| crystal | space group | system | measured | method | remark | result |
|---|---|---|---|---|---|---|
| Fe₂MnPt | No. 25 | +3% biaxial strain parallel to (100), zero out-of-plane strain | - | DFT (r2SCAN) | - | density of states within about 0.2 eV of the Fermi level 0.640 states/eV per atom; spin polarisation near the Fermi level -54.07 %; largest spin moment on one atom 3.846 μB |
| NbSnSe4 | P-3m1 | - | - | DFT-PBE | - | density of states within about 0.2 eV of the Fermi level 0.385 states/eV per atom |
| half-Heusler AuMgSn | - | external pressure of 4.5 GPa | - | DFT-PBEsol | - | density of states within about 0.2 eV of the Fermi level 0.326 states/eV per atom; mean Fermi velocity 10.45 10⁵ m/s |
| CdI2-type PtSe₂ | - | - | - | PBE+D3(BJ) | - | density of states within about 0.2 eV of the Fermi level 0.239 states/eV per atom; shear modulus (Hill average) 44.15 GPa; Young's modulus (Hill average) 109.6 GPa; elastic constant C11 193.1 GPa; elastic constant C12 61.30 GPa; elastic constant C13 43.26 GPa |
| ordered Zr₀.₂₅Ti₀.₇₅Si₀.₅Ge₀.₅ | No. 6 | under biaxial strain of +0.8% in the (010) plane | - | DFT-PBE | - | density of states within about 0.2 eV of the Fermi level 0.445 states/eV per atom; energy relative to the unstrained cell 1.549 meV/atom; mean in-plane stress, positive in tension 1.912 GPa |
| Lu6AuCd | Pm-3 | at 6 GPa | - | PW91 | - | density of states within about 0.2 eV of the Fermi level 1.150 states/eV per atom |
| IrRe₃ | No. 139 | +2% biaxial strain parallel to (001), zero out-of-plane strain | - | DFT-PBEsol | - | density of states within about 0.2 eV of the Fermi level 0.799 states/eV per atom; mean Fermi velocity 5.428 10⁵ m/s; energy relative to the unstrained cell 31.59 meV/atom; mean in-plane stress, positive in tension 16.62 GPa |
| CoFePt | No. 156 | - | - | WC | - | density of states within about 0.2 eV of the Fermi level 1.187 states/eV per atom; mean Fermi velocity 2.742 10⁵ m/s; spin polarisation near the Fermi level -62.55 %; largest spin moment on one atom 2.705 μB |
| CMo₂N₂Ta | No. 187 | same cell size and shape as TaNb₂CN₂ | - | rSCAN | - | density of states within about 0.2 eV of the Fermi level 0.311 states/eV per atom |
| HfCoIr2Si4 | Pm | - | - | DFT-PBEsol | - | density of states within about 0.2 eV of the Fermi level 0.369 states/eV per atom |
| Ge | - | sheet | - | DFT-PBEsol | - | density of states within about 0.2 eV of the Fermi level 0.120 states/eV per atom |
| In₂NP | No. 160 | - | - | DFT (LDA) | - | density of states within about 0.2 eV of the Fermi level 0.128 states/eV per atom |
| Al₆Cu₂Ir | No. 10 | external pressure of 16 GPa | - | r²SCAN+rVV10 | - | density of states within about 0.2 eV of the Fermi level 0.279 states/eV per atom |
| Pd | - | - | shear modulus 43.44 GPa (fcc (A1)), Young's modulus 115 GPa (fcc, 293 K, static), C11 234.1 GPa (0 K, low-temperature limit), C12 173.5 GPa (single crystal) | DFT-PBE | - | density of states within about 0.2 eV of the Fermi level 2.241 states/eV per atom; mean Fermi velocity 2.799 10⁵ m/s; shear modulus (Hill average) 43.12 GPa; Young's modulus (Hill average) 119.3 GPa; elastic constant C11 202.6 GPa; elastic constant C12 154.3 GPa |
| BaYAs | I4/mmm | +1% biaxial strain in the (110) plane | - | DFT-PBEsol | - | density of states within about 0.2 eV of the Fermi level 1.051 states/eV per atom |
| WMoN2 | Pmm2 | - | - | DFT-PBE | - | density of states within about 0.2 eV of the Fermi level 0.501 states/eV per atom; mean Fermi velocity 5.695 10⁵ m/s |
| Nb2RuAg | P4/mmm | on the lattice of Nb2RuCu | - | DFT-PBEsol | - | density of states within about 0.2 eV of the Fermi level 0.831 states/eV per atom; mean Fermi velocity 3.199 10⁵ m/s |
| CPb₂Si | No. 160 | - | - | optB88-vdW | - | density of states within about 0.2 eV of the Fermi level 0.317 states/eV per atom; mean Fermi velocity 6.728 10⁵ m/s |
| rock-salt AsLa | No. 225 | - | - | DFT-PBE | doubtful | density of states within about 0.2 eV of the Fermi level 0.101 states/eV per atom |
| SnPtSe4 | P-3m1 | on the lattice of VPtSe4 | - | DFT (LDA) | - | density of states within about 0.2 eV of the Fermi level 0.211 states/eV per atom |
| Co₂Fe₃Pt₃ | No. 115 | - | - | DFT-PBEsol | - | density of states within about 0.2 eV of the Fermi level 0.918 states/eV per atom; spin polarisation near the Fermi level -45.03 %; largest spin moment on one atom 2.807 μB |
| HgS₂Sn | No. 123 | - | - | LAK | - | density of states within about 0.2 eV of the Fermi level 0.202 states/eV per atom; mean Fermi velocity 8.951 10⁵ m/s |
| MoN₂Nb | No. 156 | - | - | DFT-PBE | - | density of states within about 0.2 eV of the Fermi level 0.585 states/eV per atom; mean Fermi velocity 3.319 10⁵ m/s |
| Ti2CN | R-3m | +3% biaxial strain in the (0001) plane, other dimensions held | - | WC | - | density of states within about 0.2 eV of the Fermi level 0.352 states/eV per atom; mean Fermi velocity 5.592 10⁵ m/s |